hexagonal Ga2NCl in P-6m2
functional: DFT (LDA)
average volume per atom: 19 Å³/atom

orthorhombic HfZrTi2Se8 in Pmm2
functional: DFT (r2SCAN)
average volume per atom: 27 Å³/atom

monoclinic W3TeO12 in Cm, at 5 GPa
functional: PET-MAD-S 1.6 (machine-learned potential)
average volume per atom: 13 Å³/atom

trigonal CdZnSSe in P3m1
functional: Stillinger-Weber (force field)
average volume per atom: 24 Å³/atom

HfZrNbN3 in P3m1
functional: DFT (r2SCAN)
average volume per atom: 11 Å³/atom

SnGeSi2O8 in Amm2
functional: DFT-PBE
average volume per atom: 10 Å³/atom

YTaO4 in C2/m
functional: DFT-PBE
average volume per atom: 16 Å³/atom
measured: YTaO4 (P2/c): volume = 12.21 Å³/atom (diffraction)

trigonal CdZn5O6 in P3m1, +1% biaxial strain in the (0001) plane
functional: DFT-PBE
average volume per atom: 13 Å³/atom

trigonal HfSTe in P3m1
functional: optB88-vdW
average volume per atom: 27 Å³/atom

hexagonal NbC2 in P6/mmm
functional: DFT (r2SCAN)
average volume per atom: 9 Å³/atom

orthorhombic EuSi6 in Cmcm
functional: PET-OMat-S (machine-learned potential)
average volume per atom: 19 Å³/atom

Cu2InGaO4 in C2/m, at 7.5 GPa
functional: DFT-PBEsol
average volume per atom: 12 Å³/atom